Within r2SCAN+U+rVV10, TiO₂ (titanium dioxide) (space group C2/m, #12) (no spin) is found to have a formation energy of -3.26 eV atom⁻¹. In experiments on TiO2 (phase not stated), the formation enthalpy is -944.7 kJ/mol (298 K).
BaNi₂P₂O₈ (space group R3̄, #148) was studied in r2SCAN+U, where its average volume per atom equals 12.0 Å^3/atom. In the lab, it shows a volume of 11.98 Å³/atom (173 K, diffraction).
Within hybrid DFT (HSE06), LiCo2BO4 (space group I-42m) is found to have a calculated band-gap energy of 4.13 eV.
Within DFT (r2SCAN), Na2Rh3PtB4 (space group C222) is found to have a calculated band-gap energy of 0.00 eV.
TaAl₂O₅F (space group C2/m, #12) was studied in r2SCAN+D4, where its mass density equals 5.60 g/cm^3 and its energy above the convex hull of competing phases equals 65 meV atom⁻¹.
Within DFT (r2SCAN), ZnBiF₆ (space group R3̄, #148) is found to have a calculated band-gap energy of 0.00 eV.
Fe₃GeO₆ (space group Ima2, #46) was studied in r2SCAN+U, where its average volume per atom equals 10.8 Å^3/atom.
Within DFT (r2SCAN), MoZrF₆ (space group I4/mmm, #139) is found to have an average volume per atom of 20.1 Å^3/atom.
Within r2SCAN+U, NbMgLi₃O₅ (space group P1̄, #2) is found to have an average volume per atom of 9.3 Å^3/atom.
Within DFT (r2SCAN), ZrScP (space group Pnma, #62) is found to have an average volume per atom of 19.3 Å^3/atom.
HgCsPO₄ (space group I4̄, #82) was studied in DFT (PBE), where its net spin moment equals 0.00 μB/atom.
Fe₆Bi₄O₁₅ (space group R3m, #160) was studied in r2SCAN+rVV10, where its average volume per atom equals 15.2 Å^3/atom.
Na₃BAs₂ (space group Ibam, #72) was studied in DFT (r2SCAN), where its formation energy equals -0.28 eV atom⁻¹.
Within DFT (PBE), NaBH₄ (sodium borohydride) (space group F4̄3m, #216) is found to have a calculated min. direct gap of 6.51 eV.
Cu₃KTe₂ (space group C2/m, #12) was studied in hybrid DFT (HSE06), where its calculated band-gap energy equals 1.36 eV.
ThGdAsO₂ (space group Cmce, #64) was studied in DFT (r2SCAN), where its formation energy equals -3.10 eV atom⁻¹.
Within DFT (r2SCAN), half-Heusler ScNiBi (space group F-43m) is found to have a formation energy of -0.70 eV atom⁻¹.
Within r2SCAN+rVV10, CaBe₂B₂O₆ (space group R3̄, #148) is found to have a mass density of 2.52 g/cm^3, an energy above the convex hull of competing phases of 126 meV atom⁻¹ and an E_coh of 6.48 eV atom⁻¹.
SnTlCl₂F (space group Imm2, #44) was studied in r2SCAN+rVV10, where its mass density equals 5.43 g/cm^3, its energy above the convex hull of competing phases equals 24 meV atom⁻¹ and its E_coh equals 3.44 eV atom⁻¹.
TiNi₃Te₆ (space group P3̄1c, #163) was studied in the learned potential PET-OMATPES, at its own relaxed structure and not DFT's, where its volume V after geometry optimisation with a machine-learned force field equals 22.54 Å^3/atom, its E_f (MLIP energies, MLIP-relaxed geometries) equals -0.362 eV atom⁻¹ and its MLIP energy above competing phases (MLIP-relaxed structures) equals 60 meV atom⁻¹.
Within r2SCAN+rVV10, CoRb₂O₂ (space group I4/mmm, #139) is found to have a mass density of 3.89 g/cm^3 and an E_coh of 3.79 eV atom⁻¹.
GdCoGe3 (space group I4mm) was studied in DFT (r2SCAN), where its largest local moment equals 7.06 μB, its J_s equals 0.00 T, its magnitude of the spin polarisation P at the Fermi energy equals 0.0 % and its magnetic energy difference ΔE = E_other − E_FM (lowest-energy other order) equals -6 meV per magnetic atom.
SrLiAs (space group P6̄2m, #189) was studied in hybrid DFT (HSE06), where its calculated min. direct gap equals 1.93 eV.
BaAgSF (space group P4/nmm, #129) was studied in DFT (r2SCAN), where its average volume per atom equals 21.1 Å^3/atom.